Calculated properties

formula, symmetry, theory, remark, result, lab value
HfZrNi₄Cu₆, Immm, PET-OMat-S (machine-learned potential), -, "Voigt–Reuss–Hill shear modulus 62.58 GPa; aggregate Young's modulus Y (VRH) 165.0 GPa; max. Γ phonon freq. (computed cell) 357.7 cm-1; enthalpy of mixing ΔH_mix from the P6/mmm end members ZrNi₂Cu₃ and HfNi₂Cu₃ 0.199 meV/atom; Poisson's ratio (Voigt–Reuss–Hill average) 0.318; speed of sound (longitudinal, polycrystalline) 5.052 km s⁻¹", -
Ta3Nb2, I4/mmm, DFT-PBEsol, -, mean atomic volume 17.6 Å³/atom, -
YB2, I4/mmm, HSE03, -, mean atomic volume 15.7 Å³/atom, YB2 (P6/mmm): volume = 11.98 Å³/atom (diffraction)
LiSc₂AuO₂Te₂, P4̄m2, DFT-PBEsol, -, bulk modulus B 81 GPa, -
Lu₂MoO₆, I4̄2m, hybrid DFT (HSE06), without LO-TO splitting, ω_max(Γ) 991 cm-1, -
Ca₂GaSn, P4/mmm, DFT (r2SCAN), -, mean atomic volume 26.6 Å³/atom, -
Sr2CoO3, Immm, DFT-PBEsol, -, lowest zone-centre optic mode frequency (negative when imaginary) 121.9 cm-1, -
MnFe₂Ni, I4/mmm, DFT-PBEsol, doubtful, lowest zone-centre optic mode frequency (negative when imaginary) 197.9 cm-1, -